{"compound": "CNb2S MAX phase", "space_group": "P6_3/mmc, #194", "method": "r²SCAN", "a-axis length [Å]": 3.323, "unit-cell parameter c [Å]": 11.54, "mass per unit volume [g/cm^3]": 6.918, "mean nearest-neighbor separation [Å]": 2.311, "minimum nearest-neighbour distance [Å]": 2.205, "measured": "a = 3.278, c = 11.49 Å (powder XRD)"}
{"compound": "Ba2HfTe4", "space_group": "P21/m", "system": "Sc substituting for Hf, 1 in 4", "method": "r²SCAN", "a-axis length [Å]": 8.001, "b [Å]": 7.518, "unit-cell parameter c [Å]": 9.852, "avg. dopant–NN distance (4 neighbors) [Å]": 2.752, "relative change in volume per atom [%]": -1.709}
{"compound": "Ag6Cu", "space_group": "R-3m", "method": "r²SCAN", "a-axis length [Å]": 2.878, "unit-cell parameter c [Å]": 48.36}
{"compound": "GaInS3", "space_group": "P6_1, #169", "system": "silicon-for-gallium substitution, 1 in 6", "method": "r²SCAN", "a-axis length [Å]": 6.776, "unit-cell parameter c [Å]": 18.01, "avg. dopant–NN distance (4 neighbors) [Å]": 2.138, "relative change in volume per atom [%]": -0.081}